Computed values

DFT-PBE predicts that MgMnF4 (space group Cmmm, orthorhombic) has a heat of formation of -2.95 eV/atom.
r2SCAN+rVV10 predicts that BiPbAsI2 (space group P-6m2, hexagonal) has a heat of formation of -0.24 eV/atom.
DFT (LDA) predicts that SbGaN2 (space group P3m1, trigonal) has a heat of formation of 0.04 eV/atom.
DFT-PBEsol predicts that CuPt-type Ga2AsSb (remark: doubtful: it includes the strain energy of another functional's geometry) has a heat of formation of -0.18 eV/atom.
PET-OMat-S (machine-learned potential) predicts that Hf6NbC4N3 (space group R3m) has a heat of formation of -1.26 eV/atom.
WC gives Pd5In3 (space group Pbam, orthorhombic) (remark: doubtful: it includes the strain energy of another functional's geometry) a heat of formation of -0.53 eV/atom.
DFT (LDA) gives Pb2Zr2SSe5 (space group Amm2, orthorhombic) (remark: doubtful: it includes the strain energy of another functional's geometry) a heat of formation of -0.82 eV/atom.
PET-OMat-S (machine-learned potential) gives MgCePd (space group P-62m, hexagonal) a heat of formation of -0.55 eV/atom.
DFT-PBEsol predicts that Sr2TiSnO6 (space group I4/m, tetragonal) has a heat of formation of -2.81 eV/atom.
rev-vdW-DF2 gives CrFeSe2 (space group P-4m2, tetragonal) a heat of formation of -0.28 eV/atom.
DFT-PBE gives ZrSiC2 (space group P3m1, trigonal) a heat of formation of -0.07 eV/atom.
PET-OMat-S (machine-learned potential) predicts that AuSrH3 (space group Pm-3m, cubic) has a heat of formation of -0.31 eV/atom.
SevenNet-l3i5 (machine-learned potential) gives CaAgAs (space group P63/mmc) a heat of formation of -0.75 eV/atom.
DFT (LDA) predicts that Zn6SSe2Te3 (space group P3m1, trigonal) (remark: doubtful: it includes the strain energy of another functional's geometry) has a heat of formation of -0.51 eV/atom.
DFT-PBEsol predicts that HfVO4 (space group Pmc21) (remark: doubtful) has a heat of formation of -2.83 eV/atom.
PW91 predicts that LaScO3 (space group P2_1/m, monoclinic) (remark: doubtful: it includes the strain energy of another functional's geometry) has a heat of formation of -3.60 eV/atom.
MACE-MPA-0 (machine-learned potential) predicts that Si3C2Ge (space group P3m1, trigonal) has a heat of formation of 0.04 eV/atom.
DFT-PBE gives InGa3AlAs5 (space group R3m, rhombohedral) a heat of formation of -0.34 eV/atom.
DFT-PBEsol predicts that Co4GeSi3 (space group R3, rhombohedral) has a heat of formation of -0.60 eV/atom.
PET-OMat-S (machine-learned potential) gives VCrMo4N6 (space group P3m1, trigonal) a heat of formation of -0.60 eV/atom.
PET-OMat-S (machine-learned potential) gives a 2D slab of TaWSe2S2 a heat of formation of -0.82 eV/atom.
DFT-PBE predicts that Mn3SnO (space group R-3m, rhombohedral) has a heat of formation of -0.29 eV/atom.
BLYP predicts that a sheet of Mo2ReS6 has a heat of formation of -0.72 eV/atom.
LAK predicts that TaAl5 (space group P6_322, hexagonal) has a heat of formation of -0.19 eV/atom.
DFT-PBEsol predicts that Al3Te2S (space group P-3m1, trigonal) has a heat of formation of -0.30 eV/atom.
DFT-PBEsol gives LaAlGa2O6 (space group R3, rhombohedral) a heat of formation of -2.54 eV/atom.
SevenNet-l3i5 (machine-learned potential) predicts that HfZrO4 (space group P-4m2, tetragonal) has a heat of formation of -3.40 eV/atom.
DFT-PBE gives AlInGa2O6 (space group R3, rhombohedral) a heat of formation of -2.01 eV/atom.
LAK gives Nb2CP (space group P63/mmc) a heat of formation of -0.85 eV/atom.
MACE-MPA-0 (machine-learned potential) gives Pb2Sn2SeTe3 (space group P4/mmm, tetragonal) a heat of formation of -0.38 eV/atom.
DFT-PBEsol predicts that Gd2BiO2 (space group I4/mmm, tetragonal) has a heat of formation of -2.75 eV/atom.
DFT-PBE gives rhombohedral KNbO3 (space group R3m) a heat of formation of -2.69 eV/atom. Measurements on KNbO3 (orthorhombic perovskite, Amm2) find a formation enthalpy of -1336 kJ/mol (powder, 298 K, oxide melt solution calorimetry with thermochemical cycle).